According to r2SCAN0, CrBa2O5 (C2/m, #12) (remark: without LO-TO splitting) has a highest phonon wavenumber at q = 0 (without LO–TO splitting) of 987 cm^-1.
According to r2SCAN+rVV10, SnMgNa2S4 (C2, #5) (remark: without LO-TO splitting) has a highest phonon wavenumber at q = 0 (without LO–TO splitting) of 386 cm^-1.
At the r2SCANh level, hexagonal GaInO3 (P6_3/mmc, #194) (remark: without LO-TO splitting) shows a highest phonon wavenumber at q = 0 (without LO–TO splitting) of 688 cm^-1.
According to r2SCAN0, CdCaO2 (P4/mmm, #123) (remark: without LO-TO splitting) has a highest phonon wavenumber at q = 0 (without LO–TO splitting) of 428 cm^-1.
According to HSEsol, AlZnSbTe (R3m, #160) (remark: without LO-TO splitting) has a highest phonon wavenumber at q = 0 (without LO–TO splitting) of 330 cm^-1.
At the r²SCAN level, WMn3O6 (R-3, #148) (remark: without LO-TO splitting) shows a highest phonon wavenumber at q = 0 (without LO–TO splitting) of 783 cm^-1.
According to HSEsol, ordered CuGaTe1.5Se0.5 (C2, #5) (remark: without LO-TO splitting) has a highest phonon wavenumber at q = 0 (without LO–TO splitting) of 235 cm^-1.
At the r2SCANh level, Ti4BaO9 (Pmmn, #59) (remark: without LO-TO splitting) shows a highest phonon wavenumber at q = 0 (without LO–TO splitting) of 900 cm^-1. As measured, Ti4BaO9 (Pmmn) has a highest zone-centre phonon of 847 cm⁻¹ (polycrystal, 295 K, Raman).